Calculated properties

Sc₂IrGe₂ (space group C2/m, no. 12) was studied in r²SCAN, where its formation energy per atom equals -0.95 eV per atom.

Within r²SCAN, Na2S2O7 (space group C2) is found to have a crystal density of 2.50 g/cm3, an E_hull (compound itself excluded from the hull) of 44 meV per atom and a cohesion energy of 4.24 eV per atom. Experimentally, Na2S2O7 (P-1) has a density of 2.658 g/cm³ (298 K).

Within r2SCAN+U, Li₂NiTiO₄ (space group I4/mmm, no. 139) (NSP calculation) is found to have a formation energy per atom of -2.17 eV per atom.

thallium oxychloride (TlOCl) (space group R3̄m, no. 166) was studied in r²SCAN, where its formation energy per atom equals -0.81 eV per atom.

Within r2SCAN+U, Na₃Ni₂AlO₆ (space group C2, no. 5) is found to have a formation energy per atom of -1.86 eV per atom.

Within r2SCAN+rVV10, Cs₄Cr₆S₇ (space group Amm2, no. 38) is found to have a formation energy per atom of -1.03 eV per atom.

Within GGA-PBE, scandium oxide (Sc₂O₃) (space group C2/c, no. 15) is found to have an atomic volume of 13.1 Å^3/atom. Measurements on Sc2O3 (Ia-3) find a volume of 11.89 Å³/atom (296 K, diffraction).

Within r²SCAN, Li3Al2(PO4)3 (space group C2) is found to have an atomic volume of 12.2 Å^3/atom.

Within r²SCAN, hexagonal Mn3Ge (space group P63/mmc) is found to have an atomic volume of 13.7 Å^3/atom.

TeOF₄ (space group I4/mmm, no. 139) was studied in a learned potential, on a structure that the potential relaxed and DFT didn't, where its MLIP-relaxed volume (no DFT relaxation) equals 14.54 Å^3/atom, its formation energy from a machine-learning potential on its own relaxed structure without DFT relaxation equals -1.811 eV per atom and its MLIP energy above competing phases (MLIP-relaxed structure, no DFT relaxation) equals 47 meV per atom.

Within HSEsol, TlSrI₃ (space group Cmcm, no. 63) is found to have a theoretical E_g (direct) of 4.20 eV, a crystal density of 5.37 g/cm3 and an E_hull (compound itself excluded from the hull) of 6 meV per atom.

LiOsGe (space group Pnma, no. 62) was studied in r²SCAN, where its net magnetic moment μ equals 0.00 μ_B/atom.

Within r2SCAN+rVV10, Cu2Zn2Al4Te9 (space group C2) is found to have a net magnetic moment μ of 0.00 μ_B/atom.

Al₃RhO₆ (space group R3̄, no. 148) was studied in r2SCAN+rVV10, where its formation energy per atom equals -2.71 eV per atom.

SmGaSb₂ (space group C222₁, no. 20) was studied in GGA-PBEsol, where its f → unoccupied band transition energy within Hubbard-I equals 6.1 eV.

YPtSi (space group Pnma, no. 62) was studied in GGA-PBEsol, where its net magnetic moment μ equals 0.00 μ_B/atom.